Formula, Space group, experimental value, Method, Remark, Formation energy [eV per atom]
Ge1 Mg2 Se6 Ti1, #146, -, DFT-r2SCAN, -, -0.9
Bi1 Ru1 Se1, #14, -, SCAN, doubtful: it includes the strain energy of another functional's geometry, -0.2
WPt3In2, P4/mmm, -, DFT-PBEsol, -, -0.3
KBeBr3, Cmc21, -, DFT-r2SCAN, -, -1.6
S1 Se2 Zn3, #71, -, PBEsol+D3(BJ), doubtful: it includes the strain energy of another functional's geometry, -0.5
Au1 Cu7, #225, -, PET-OMat-S (machine-learned potential), -, 0.0
Mo1 N2 Zn1, #194, -, DFT-PBEsol, -, -0.4
MgSiS3, R-3, -, r2SCAN+D3(BJ)-ATM, doubtful: it includes the strain energy of another functional's geometry, -1.1
NaMg2InSe4, I-42m, -, DFT-PBEsol, -, -1.0
Ba1 Cd1 Rh2, #166, -, DFT (LDA), -, -0.1
Hf2 Ru1 Zr1, #99, -, DFT-PBEsol, -, -0.3
Co1 Cu1 Zr4, #65, -, DFT (LDA), -, -0.2
As1 Ba1 Ge1, #187, -, r2SCAN-L, -, -0.7
Mg1 Mo1 O6 Ra1 Sr1, #216, -, DFT-r2SCAN, -, -2.8
Ag5 Ir2, #12, -, DFT (LDA), doubtful: it includes the strain energy of another functional's geometry, 0.4
Ga2 Ge1 O5, #63, -, r2SCAN+D3(BJ), doubtful: it includes the strain energy of another functional's geometry, -2.0
SnGe2C, R3m, -, DFT (LDA), doubtful: it includes the strain energy of another functional's geometry, 0.5
Li2CdIn, F-43m, -, DFT-r2SCAN, -, -0.3
Al2 La1 Sc1, #225, -, PET-OMAD-S (machine-learned potential), -, -0.3
ScMn2Si2, I4/mmm, -, MACE-MPA-0 (machine-learned potential), -, -0.6
Ge1 Sc1 Y1, #129, -, PET-OMat-S (machine-learned potential), -, -0.7
Cu2 Hg1 In2 S1 Se4, #8, -, DFT-HSE06, -, -0.5
As4 Be1 Ge1 Mn1 Si1, #82, -, DFT-PBEsol, -, 0.0
Cu4 Rh1, #139, -, PET-MAD-S 1.6 (machine-learned potential), -, 0.0
Pd1 Zn1 Zr2, #123, -, DFT-PBEsol, -, -0.4
Au1 Br1 Rb2, #166, -, TPSS, -, -1.0
Ga3 In1 P1 Sb3, #156, -, DFT-PBEsol, -, -0.1
Mo1 Nb1 Ta1 W1, #216, -, DFT-HSE06, doubtful: it includes the strain energy of another functional's geometry, -0.1
Ag1 N1 Sn1 Sr2, #123, -, DFT-r2SCAN, -, -0.3
HfTiMoCu, F-43m, -, DFT-HSE06, -, 0.0
Cr3Si-type Nb3Pt, -, -, MS2, -, -0.4
Heusler TiCo2Sn, Fm-3m, "formation enthalpy = -154 kJ/mol, or -0.398 eV/atom (powder, 298 K, high-temperature direct synthesis calorimetry)", MS2, doubtful: it includes the strain energy of another functional's geometry, -0.6